LDA gives a nanosheet of TiPSe3 (remark: doubtful) a density of states at the Fermi level of 0.696 states/eV per atom, a spin polarisation near the Fermi level of 13.12 % and a largest spin moment on one atom of 0.851 μB. PBE0 predicts that c-BN has a computed smallest direct gap of 11.23 eV. Experiment gives BN (hexagonal (h-BN), P63/mmc) a smallest direct gap of 6.45 eV (film, doped, 300 K, photocurrent excitation spectroscopy). r2SCAN predicts that MoReS2Se2 in P3m1 has a density of states within about 0.2 eV of the Fermi level of 0.467 states/eV per atom. PBE0@PBE predicts that AlTaO4 in Cmmm, #65 has a computed smallest direct gap of 4.455 eV. PET-OMat-S (machine-learned potential) gives Ti2TaC2N in I4mm a shear modulus (Hill average) of 175.0 GPa, a Young's modulus (Hill average) of 431.7 GPa, an elastic constant C11 of 500.1 GPa, an elastic constant C12 of 187.3 GPa, an elastic constant C13 of 127.8 GPa and an elastic constant C33 of 540.4 GPa. PBE predicts that WAs in I41md, #109 has a formation energy of 0.22 eV per atom. PBE gives ZrMoN2 in P-3m1 (+2% biaxial strain in the (11-20) plane) a density of states within about 0.2 eV of the Fermi level of 0.323 states/eV per atom, an energy relative to the unstrained cell of 15.82 meV/atom and a mean in-plane stress, positive in tension of 11.54 GPa. PBE+D3(BJ) gives Sb2Se2Te in R3m (-1.5% biaxial strain in the (0001) plane) a strain normal to the (0001) plane of 1.597 %. MACE-MPA-0 (machine-learned potential) gives LaMnGa2 in P4/mmm an elastic constant C44 of 36.94 GPa and a Poisson's ratio (Hill average) of 0.347. PBE predicts that Cs2RbF3 in I4/mmm, #139 ((110) biaxial strain, ε = +1.2%) has a strain normal to the (110) plane of -0.723 %. PBEsol gives tetragonal YOCl in P4/nmm, #129 a hole mass (harmonic mean over directions) of 0.930 m_e. PBEsol predicts that rock-salt VH in Fm-3m, #225 (remark: doubtful: the cell is unstable against strain in DFT) has an elastic constant C11 of 199.8 GPa, an elastic constant C12 of 222.8 GPa and an elastic constant C44 of -28.51 GPa.